Task: estimate the DFT (r2SCAN) result for TbNi₄Cd in F4̄3m, #216.
Answer: atomic volume 14.1 Å³ per atom

Q: What does r²SCAN+rVV10 give for K₂UNp₂Se₆ in C2/m, #12?
A: The atomic volume is 32.4 Å³ per atom.

Task: estimate the DFT (r2SCAN) result for Pb3(IO3)2Cl4 in C2/c.
Answer: atomic volume 20.4 Å³ per atom

Q: What does DFT (r2SCAN) give for PuPdPb in P63/mmc?
A: The atomic volume is 22.5 Å³ per atom.

Task: estimate the DFT (r2SCAN) result for Fr₂Ga₂As₂O₇ in Imm2, #44.
Answer: atomic volume 20.1 Å³ per atom

Q: What does DFT (r2SCAN) give for LaYMg₆ in R3̄m, #166?
A: The atomic volume is 25.4 Å³ per atom.

Q: What does DFT (r2SCAN) give for BaSi₂ in P6/mmm, #191?
A: The atomic volume is 25.2 Å³ per atom.
In experiments on it, the volume is 26.87 Å³/atom (diffraction).

Q: What does DFT (r2SCAN) give for EuMgCd in P-62m?
A: The atomic volume is 28.2 Å³ per atom.